DFT results

Q: What does WC give for LiPtIn2 (Fm-3m)?
A: The density of states within about 0.2 eV of the Fermi level is 0.253 states/eV per atom and the mean Fermi velocity is 10.76 10⁵ m/s.

Task: estimate the HSE06 hybrid DFT result for MgZrTeO6 (P312, No. 149) (under biaxial strain of +3% in the (11-20) plane).
Answer: lowest optical phonon at the zone centre (negative if imaginary) 72.65 cm⁻¹

Task: estimate the r2SCAN meta-GGA result for VPd2Al (Fm-3m, No. 225) (remark: not the ground state).
Answer: volume 14.6 Å³/atom

Task: estimate the HSE06 hybrid DFT result for BaAlF6 (Fm-3m, No. 225).
Answer: formation energy -3.14 eV/atom

Q: What does SevenNet-0 (machine-learned potential) give for L12 TiIr3 (under biaxial strain of +2% in the (001) plane)?
A: The volume is 14.7 Å³/atom.
In experiments on unstrained TiIr3 (Pm-3m), the volume is 14.21 Å³/atom (diffraction).

Task: estimate the r2SCAN+D3(BJ) result for Cs2Na2HgAs2 (R-3m, No. 166).
Answer: formation energy -0.48 eV/atom

Q: What does DFT (PBEsol) give for Mg2Sc3Ag (P4/mmm, No. 123)?
A: The lowest optical phonon at the zone centre (negative if imaginary) is 88.93 cm⁻¹, the resistivity from phonons at 300 K (in the basal plane) is 37.25 μΩ cm, the resistivity from phonons at 300 K (along c) is 41.01 μΩ cm, the electron-phonon coupling constant λ is 0.367 and the electrons' mean free path at 300 K is 3.685 nm.

Q: What does GW (G0W0@HSE06) give for MgPbC4N4S4 (I-4, No. 82) (lattice parameters set to MgHgC4N4S4 values)?
A: The calculated band gap is 4.45 eV.

Q: What does r2SCAN meta-GGA give for TiAu5 (Cmmm, No. 65) (at a pressure of 5 GPa) (remark: without LO-TO splitting)?
A: The highest zone-center phonon frequency is 217 cm-1.

Task: estimate the WC result for NaLi3ZrSe4 (P-43m, No. 215).
Answer: calculated band gap 2.78 eV

Q: What does r2SCAN meta-GGA give for Sc3AgAl2 (P4/mmm, No. 123) (lattice parameters set to Sc3CuAl2 values)?
A: The density of states within about 0.2 eV of the Fermi level is 0.583 states/eV per atom.

Task: estimate the DFT (PBEsol) result for ordered Ba0.5Sr1.5MgAs2 (Cm, No. 8).
Answer: volume 29.0 Å³/atom